{"formula": "yttrium chromium manganese carbide (Y2CrMnC4)", "sg": "Pmn21", "xc": "r2SCAN", "mean atomic volume [A^3/atom]": 12.0}
{"formula": "intermetallic FePdPt6", "sg": "Fm-3m", "xc": "r2SCAN", "mean atomic volume [A^3/atom]": 14.9}
{"formula": "iron vanadium oxide (Fe11V8O30)", "sg": "P-1", "xc": "r²SCAN+U", "mean atomic volume [A^3/atom]": 10.3}
{"formula": "gallium hafnium tantalum nitride (Ga2HfTaN5)", "sg": "Pc", "xc": "r2SCAN", "mean atomic volume [A^3/atom]": 11.5}
{"formula": "Ti3O5", "sg": "Cmc21", "experiment": "Ti3O5 (Cmcm): volume 10.77 Å³/atom (diffraction)", "xc": "r²SCAN+U", "mean atomic volume [A^3/atom]": 11.8}
{"formula": "BeAl2Ge2As4", "sg": "P21/c", "xc": "r²SCAN+rVV10", "mean atomic volume [A^3/atom]": 21.4}
{"formula": "YSi2N3", "sg": "Ima2", "xc": "r2SCAN", "mean atomic volume [A^3/atom]": 12.7}
{"formula": "aluminum rhodium oxide (Al3RhO6)", "sg": "R3", "xc": "r²SCAN+rVV10", "mean atomic volume [A^3/atom]": 9.0}
{"formula": "iron indium selenide (FeIn2Se4)", "sg": "I-42m", "xc": "r²SCAN+rVV10", "mean atomic volume [A^3/atom]": 27.2}
{"formula": "AlGeBi", "sg": "Pm", "xc": "r²SCAN+rVV10", "mean atomic volume [A^3/atom]": 24.6}
{"formula": "zinc scandium indium selenide (ZnScInSe4)", "sg": "Imma", "xc": "r²SCAN+rVV10", "mean atomic volume [A^3/atom]": 24.1}
{"formula": "cobalt manganese nitride (CoMnN2)", "sg": "P-4m2", "xc": "PBEsol", "mean atomic volume [A^3/atom]": 9.3}
{"formula": "lanthanum cobalt arsenide (LaCo2As3)", "sg": "Pbcm", "xc": "r²SCAN+rVV10", "mean atomic volume [A^3/atom]": 17.2}
{"formula": "TcNiSi2", "sg": "Ibam", "xc": "r2SCAN", "mean atomic volume [A^3/atom]": 12.0}
{"formula": "ZnSn2SiO5", "sg": "P-1", "xc": "r²SCAN+rVV10", "mean atomic volume [A^3/atom]": 15.5}
{"formula": "ruthenium aluminum antimonide (Ru3AlSb4)", "sg": "P4/nmm", "xc": "r²SCAN+rVV10", "mean atomic volume [A^3/atom]": 19.3}